Compound	Space group	System	Functional	Remark	Result	observed
Al4 In2 N3 P3	P3m1, No. 156	-	r²SCAN	without LO-TO splitting	highest zone-center phonon frequency 728 cm⁻¹	-
Al2 As3 Ga2 Sb1	C2, No. 5	(001) plane strained biaxially by -3%	HISS	-	volume 23 Å³ per atom	-
Ba2NF	R-3m	-	AFQMC	-	cohesive energy 4.269 eV/atom	-
AuTlBr4	C2/m	-1.5% biaxial strain in the (010) plane	r2SCAN+rVV10	-	energy relative to the unstrained cell 1.642 meV/atom; mean in-plane stress, positive in tension -0.556 GPa	-
Br1 I2 K2 Na1	Immm, No. 71	-	r²SCAN	-	volume 39 Å³ per atom	-
orthorhombic LaLuO3	-	-	HSE06	-	calculated smallest direct gap 6.366 eV	optical gap 5.6 eV (at an unstated temperature, on a single crystal)
Au1 Co2 Hf1	P4/mmm, No. 123	-	BEEF-vdW	-	volume 15 Å³ per atom	-
BBr3	P63/m	at 3 GPa	r2SCAN+D3(BJ)	without LO-TO splitting	highest zone-center phonon frequency 803 cm⁻¹	-
Al2 Ga1 P1 Sb2	Imm2, No. 44	-	PET-MAD-S 1.6 (machine-learned potential)	-	elastic Debye temperature 312.7 K	-
MgCdGe2P4	I-4	-	PBEsol	-	hole mass (harmonic mean over directions) 0.244 m_e; shear modulus (Hill average) 33.48 GPa; Young's modulus (Hill average) 86.80 GPa; elastic constant C11 106.3 GPa; elastic constant C12 54.44 GPa	-
Cl6 Pd1 Sr1	R-3, No. 148	-	HSE06	-	calculated smallest direct gap 2.548 eV	-
La3TeS2	P-3m1	-	PET-OMat-S (machine-learned potential)	-	lowest optical phonon at the zone centre (negative if imaginary) 79.44 cm⁻¹	-
Al5 As1 P1 Sb3	Imm2, No. 44	-	r²SCAN	-	formation energy -0.4 eV per atom	-
Cu1 Ga4 Pd1	P4/mmm, No. 123	-	r²SCAN	-	density 7.495 g/cm³; mean distance to the nearest neighbour 2.506 Å; lattice constant a 4.133 Å; lattice constant c 5.823 Å; mean distance from the Pd site to its 8 nearest neighbours 2.560 Å	-
In4 S3 Se1 Te2	R3m, No. 160	-	r2SCAN+D3(BJ)	-	lowest optical phonon at the zone centre (negative if imaginary) -103.0 cm⁻¹	-
SrP3	C2/m	-	LDA	-	calculated band gap 0.4 eV	-
AlB2-type ZrB2	P6/mmm	+3% shear strain between [0001] and [1-100]	HSE06	without LO-TO splitting	highest zone-center phonon frequency 802 cm⁻¹	-
Cu1 La2 Li1 Si2	P-6m2, No. 187	-	MACE-MPA-0 (machine-learned potential)	-	elastic constant C44 37.90 GPa; Poisson's ratio (Hill average) 0.249; longitudinal speed of sound in a polycrystal 4.498 km/s; transverse speed of sound in a polycrystal 2.599 km/s; elastic Debye temperature 305.4 K	-
orthorhombic LaGaO3	-	+1.5% equibiaxial strain in (001), other strain components zero	PBEsol	without LO-TO splitting	highest zone-center phonon frequency 642 cm⁻¹	-
Cu3 Ti5	P4/mmm, No. 123	-	r2SCAN+rVV10	-	volume 15 Å³ per atom	-
C1 La1 Sc1	Pmmn, No. 59	-	PBEsol	-	lowest optical phonon at the zone centre (negative if imaginary) 69.39 cm⁻¹; electron-phonon coupling constant λ 0.790; electrons' mean free path at 300 K 2.053 nm	-
Ge2 Pt1	Pnnm, No. 58	(001) plane strained biaxially by +2%	HISS	-	calculated band gap 0.0 eV	unstrained Ge2 Pt1 (Pnnm): band gap 0 eV (metallic, no gap)
Rb2Pd3Se4	Fmmm	on the lattice of Cs2Pd3Se4	PBEsol	without LO-TO splitting	highest zone-center phonon frequency 250 cm⁻¹	-
Br1 Cl3 Na4	Pm-3m, No. 221	-	r²SCAN	-	formation energy -2.0 eV per atom	-
Al1 N1 Y2	C2/m, No. 12	-	PBEsol	-	volume 20 Å³ per atom	-
Ba1 Cd1 Cu2 Zn1	I-4m2, No. 119	constrained to the BaCdAu2Zn lattice	PBEsol	doubtful: it relaxed to a cell whose proportions differ from the given one's by over 8%; without LO-TO splitting	highest zone-center phonon frequency 124 cm⁻¹	-
C1 Hf2 N2 V2	Imm2, No. 44	-	r2SCAN+SOC	-	calculated band gap 0.0 eV	-
Al2 Ga1 Ge1 La2	P-6m2, No. 187	(0001) plane strained biaxially by +1%	SevenNet-0 (machine-learned potential)	-	lowest optical phonon at the zone centre (negative if imaginary) 53.44 cm⁻¹	-
Li4 Ra1 Sb2	R-3m, No. 166	(0001) plane strained biaxially by +1%	r²SCAN	-	energy relative to the unstrained cell 1.227 meV/atom; mean in-plane stress, positive in tension 0.750 GPa	-
Au6 Sc1 Zr1	P4/mmm, No. 123	-	vdW-DF3-opt1	doubtful: it includes the strain energy of another functional's geometry	formation energy -0.4 eV per atom	-
Ca2 S3 Y1	P-3m1, No. 164	-	TPSS	doubtful: it includes the strain energy of another functional's geometry	formation energy -2.2 eV per atom	-
In1 Sn1 Ti1	Cmcm, No. 63	-	r2SCAN+SOC	-	density of states within about 0.2 eV of the Fermi level 0.532 states/eV per atom	-